Calculated properties

At the DFT-PBE level, a sheet of BiSb3S6 (+1% uniaxial strain in its plane, at right angles to a shortest lattice vector) shows a calculated band gap of 1.57 eV.
According to DFT-PBE, a free-standing 2D crystal of TaAsCl (ε = +3.2% along the shortest lattice translation, zero transverse strain) (remark: doubtful) has an energy relative to the unstrained cell of 2.006 meV/atom.
According to PET-OMat-S (machine-learned potential), In₃GaAl₂N₆ [P3m1] ((112̄0) biaxial strain, ε = -1.2%) has an energy relative to the unstrained cell of 3.567 meV/atom and a mean in-plane stress, positive in tension of -3.523 GPa.
At the DFT-PBE level, Si7C4Ge3 [R3m] (-2.25% biaxial strain in the (0001) plane, other dimensions held) shows a density of states within about 0.4 eV of the Fermi level of 0.242 states/eV per atom, an energy relative to the unstrained cell of 11.65 meV/atom and a mean in-plane stress, positive in tension of -5.767 GPa.
At the MACE-MPA-0 (machine-learned potential) level, YInAlN₃ [P3m1] ((0001) biaxial strain, ε = -3%) shows a volume of 11.6 Å³ per atom.
According to DFT-PBE, rutile HfO2 [P42/mnm] has a volume of 12.8 Å³ per atom. Experimentally, HfO2 (P21/c) has a volume of 11.53 Å³/atom (diffraction).
At the DFT-PBE level, WC-type NbN [P-6m2] (-3.6% biaxial strain in the (10-10) plane, other dimensions held) shows a mean distance to the nearest neighbour of 2.172 Å, a shortest distance from Nb to its first shell of neighbours of 2.172 Å and a longest distance from Nb to its first shell of neighbours of 2.191 Å.
According to DFT-PBEsol, Ti4AlSiC2 [Pm] (at 15 GPa) has a density of states within about 0.2 eV of the Fermi level of 0.397 states/eV per atom.
At the AM05 level, titanium mononitride [Fm3̄m] (at the lattice parameters of InN) shows a density of states within about 0.2 eV of the Fermi level of 0.637 states/eV per atom and a mean Fermi velocity of 5.134 10⁵ m/s.
According to PBE+U, Gd₃Cu₃Bi₄ [I4̄3d] has a lattice constant a of 9.914 Å.
At the r2SCAN+rVV10 level, Sn₂Al [I4/mmm] (uniaxially strained by -1.5% along [110]) shows a density of states within about 0.2 eV of the Fermi level of 0.526 states/eV per atom.
According to DFT-PBE, face-centered cubic niobium metal (remark: doubtful: the cell is unstable against strain in DFT) has an elastic constant C11 of -17.12 GPa, an elastic constant C12 of 259.6 GPa and an elastic constant C44 of -52.66 GPa.
At the DFT-r2SCAN level, cubic lanthanum trihydride shows a lattice constant a of 5.564 Å, a density of 5.472 g/cm³ and a mean distance to the nearest neighbour of 2.409 Å. In experiments on LaH3 (Fm-3m), a = 5.6 Å (BiF3 type (D03)) and the density is 5.36 g/cm³ (face-centred cubic).
According to WC, In2PAs [R3m] has an energy of formation of -0.20 eV per atom.
According to DFT-PBE, Fe₄B₃ [C2/c] has a density of states within about 0.4 eV of the Fermi level of 0.599 states/eV per atom, a spin polarisation near the Fermi level of -30.71 % and a largest spin moment on one atom of 1.885 μB.
According to DFT (LDA), bismuth sodium titanate [P4mm] ((001) biaxial strain, ε = +0.5%) has a lowest optical phonon at the zone centre (negative if imaginary) of 44.17 cm⁻¹, a mean electronic relative permittivity of 6.171, a long-wavelength refractive index (mean over directions) of 2.484 and a birefringence (extraordinary less ordinary index) of -0.079. In the lab, Na0.5Bi0.5TiO3 (alloy, R3c) shows a refractive index of 2.346 (film, at 2066 nm, ellipsometry).
At the MACE-MPA-0 (machine-learned potential) level, scandium niobate [Pmn2₁] shows a bulk modulus of 103 GPa.
According to PET-OMat-S (machine-learned potential), a free-standing 2D crystal of SnPtS₄ (in-plane ε_xx = ε_yy = +2%) has an energy relative to the unstrained cell of 8.872 meV/atom and a mean in-plane stress, positive in tension of 1.786 N/m.
According to PET-MAD-S 1.6 (machine-learned potential), ordered Mg₀.₂₅Zn₀.₇₅O [P3m1] ((0001) biaxial strain, ε = -3%) has a volume of 11.4 Å³ per atom.
According to PBE0@PBE, InGaAlN₃ [Cm] ((001) biaxial strain, ε = -1%) has a calculated band gap of 3.15 eV.
According to LAK, YBi₂ [Cmce] has a volume of 32.5 Å³ per atom.
According to DFT-PBE, a free-standing 2D crystal of ordered Sn₀.₂₅Ge₀.₇₅Se has a calculated smallest direct gap of 1.157 eV.
According to SevenNet-l3i5 (machine-learned potential), MgZn4O5 [R-3m] (remark: without LO-TO splitting) has a top optical phonon of 549 cm⁻¹.
According to rev-vdW-DF2, Sr₂ZrRuO₆ [I4/m] has a net moment of 0.20 μB per atom.
According to PET-OMat-S (machine-learned potential), B2 NiMn ((001) biaxial strain, ε = -1%) has a lowest optical phonon at the zone centre (negative if imaginary) of 242.4 cm⁻¹.
At the HSEsol level, TiGe [F4̄3m] shows a calculated smallest direct gap of 0.635 eV.
At the DFT-PBEsol level, ordered HgS₀.₅Te₀.₅ [P4/mmm] (at p = 3 GPa) shows a density of 10.09 g/cm³, a mean distance to the nearest neighbour of 2.838 Å and a shortest distance from Hg to another atom of 2.838 Å.
According to DFT-PBEsol, ordered BaSnSe₁.₅Te₁.₅ [P6̄m2] has a density of states within about 0.2 eV of the Fermi level of 0.398 states/eV per atom.
According to DFT-PBEsol, CoNiTe2 [P-3m1] (+2% uniaxial strain along [0001], other dimensions held) (remark: without LO-TO splitting) has a top optical phonon of 217 cm⁻¹.
According to PBE+D2, KSr2AsCl2 [P-6m2] has a volume of 31.9 Å³ per atom.
At the optB88-vdW level, WSSe [P3̄m1] shows a volume of 19.9 Å³ per atom.
According to LAK, Cu₂CdSnO₄ [P3̄m1] (remark: doubtful: the average over energy may be far from the value at the Fermi level itself, and can even change the other way) has a density of states within about 0.2 eV of the Fermi level of 0.548 states/eV per atom.